At the MACE-MPA-0 (machine-learned potential) level, cubic O₃SrTa shows a VRH shear modulus G of 71.36 GPa, a Hill Young's modulus E_H of 189.4 GPa, an elastic stiffness constant C11 of 348.5 GPa, an elastic stiffness constant C12 of 99.89 GPa, an elastic stiffness constant C44 of 48.35 GPa and a Hill-averaged Poisson ratio of 0.327.
At the DFT (PBEsol) level, AlNb₈Ni₂Si (P422, tetragonal) shows a formation energy of -0.28 eV/atom.
At the DFT (PBEsol) level, LiS₂Sc (P6̄m2, hexagonal) shows a VRH shear modulus G of 17.52 GPa and a Hill Young's modulus E_H of 48.19 GPa.
At the DFT-LDA level, graphite (carbon) (P6₃/mmc, hexagonal) (remark: doubtful) shows a minimum optical phonon frequency ω_min at the Γ point (imaginary modes negative) of -63.78 cm⁻¹.
According to DFT (PBEsol), Fe₂Ga (Cmmm, orthorhombic) has a mass density of 8.329 g/cc, a mean NN distance of 2.405 angstrom, a length of lattice vector a of 4.071 angstrom, a b of 7.044 angstrom, a lattice parameter c of 2.523 angstrom and an average of the 14 shortest interatomic distances from the Ga site of 2.646 angstrom.
At the Stillinger-Weber (force field) level, Cd₄SSeTe₂ (Pm, monoclinic) (+2.4% equibiaxial strain in (001)) shows a strain energy of 9.657 meV atom⁻¹ and a half-trace of the in-plane stress tensor (compression negative) of 2.111 GPa.
According to DFT (PBEsol), rock-salt BaSe (Fm-3m) (-0.75% biaxial strain in the (001) plane) has a volume per atom of 35.1 Å^3/atom. In the lab, unstrained BaSe (Fm-3m) shows a volume of 35.94 Å³/atom (diffraction).
At the DFT-LDA level, AuCs₂I₆Tl (P4/mmm, tetragonal) (external pressure of 8 GPa) shows a volume per atom of 32.9 Å^3/atom.
At the WC level, Al₂TiW (Cmmm, orthorhombic) shows a N(E) within ~0.2 eV of E_F of 0.542 states/eV per atom and an average electron speed at the Fermi level of 4.202 10⁵ m/s.
At the DFT (PBE) level, MgO₆Sn₂Zn (R3, rhombohedral) (with the lattice vectors of MgZnGe₂O₆) shows a theoretical minimum direct band gap of 2.497 eV.
According to r2SCAN meta-GGA, CdMg₂O₈Zn₅ (Cm, monoclinic) (-1% equibiaxial strain in (001)) has a volume per atom of 12.3 Å^3/atom.
At the DFT (PBE) level, CuInO (Cmme, orthorhombic) (remark: doubtful) shows a N(E) within ~0.2 eV of E_F of 0.106 states/eV per atom.
According to PBE0@PBE, AgBr₄KPd (Pmmm, orthorhombic) has a theoretical minimum direct band gap of 3.036 eV.
According to DFT (PBEsol), Si3CGe2 (Cm) has a volume per atom of 17.0 Å^3/atom.
At the DFT (PBEsol) level, a sheet of PtZrS4 shows an IP of 6.00 eV.
At the PET-MAD-S 1.6 (machine-learned potential) level, ZrVSi2 (R-3m) (remark: doubtful: it relaxed to a cell whose proportions differ from the given one's by over 8%) shows an incompressibility of 133 GPa.
At the PBE0@PBE level, HfGeSi2O8 (I-4m2) (-1.6% biaxial strain in the (001) plane) shows a theoretical electronic band gap of 3.79 eV.
According to GLLB-SC, scheelite zirconium germanate (uniaxially strained by +0.75% along [001]) has a theoretical electronic band gap of 6.83 eV.
According to DFT (PBEsol), AlN₄Sc₃ (Pmmm, orthorhombic) (remark: doubtful: two programs disagree under PBEsol) has a minimum optical phonon frequency ω_min at the Γ point (imaginary modes negative) of 114.5 cm⁻¹.
At the DFT (PBEsol) level, Hf4ZrN5 (I4/mmm) shows a length of lattice vector a of 3.182 angstrom, a lattice parameter c of 22.56 angstrom, a mass density of 12.73 g/cc and a mean NN distance of 2.242 angstrom.
At the PET-OMat-S (machine-learned potential) level, CoPdSi₂ (P4mm, tetragonal) shows a minimum optical phonon frequency ω_min at the Γ point (imaginary modes negative) of 146.2 cm⁻¹.
At the SevenNet-0 (machine-learned potential) level, As₂Ga₃P (P3m1, trigonal) (+0.75% equibiaxial strain in (0001)) shows a volume per atom of 22.9 Å^3/atom.
At the rev-vdW-DF2 level, ruthenium tetroxide (RuO₄) (C2/c, monoclinic) (-0.75% equibiaxial strain in (100)) shows a strain energy of 0.388 meV atom⁻¹ and a half-trace of the in-plane stress tensor (compression negative) of -0.205 GPa.
According to DFT-LDA, NaCl-type yttrium antimonide (with the lattice vectors of YBi) (remark: without LO-TO splitting) has a top zone-centre optical mode of 155 cm⁻¹.